Simulation summary

Formula & Symmetry & Method & ΔH$_f$ [eV per atom] & experiment \\
\hline
LiCuO & I4/mmm & HSE06 hybrid DFT & -1.3 & formation enthalpy = -391.9 kJ/mol (powder, 298 K, oxide melt drop solution calorimetry) \\
yttrium chromate(VI) & Fddd & r²SCAN+U & -2.4 & - \\
Gd$_2$In$_5$ & Cmmm & r2SCAN meta-GGA & -0.5 & - \\
In$_2$SbSe & P4/mmm & r²SCAN+rVV10 & -0.4 & - \\
Na5AuAs2 & P63/mmc & r²SCAN+rVV10 & -0.6 & - \\
Pd$_4$AuB & C2/m & r2SCAN meta-GGA & -0.2 & - \\
BaAuSn$_3$ & I4mm & r2SCAN meta-GGA & -0.6 & - \\
ZrGe$_4$O$_{10}$ & P$\bar{1}$ & r2SCAN meta-GGA & -2.1 & - \\
CaCu$_2$ & Fd$\bar{3}$m & r2SCAN meta-GGA & -0.1 & - \\
Sr$_4$Al$_6$O$_{12}$Te sodalite & - & r2SCAN meta-GGA & -3.2 & - \\
Heusler Pd$_2$HfSn & - & r2SCAN meta-GGA & -0.7 & - \\
CsIn$_3$O$_5$ & Pnma & r2SCAN meta-GGA & -1.8 & - \\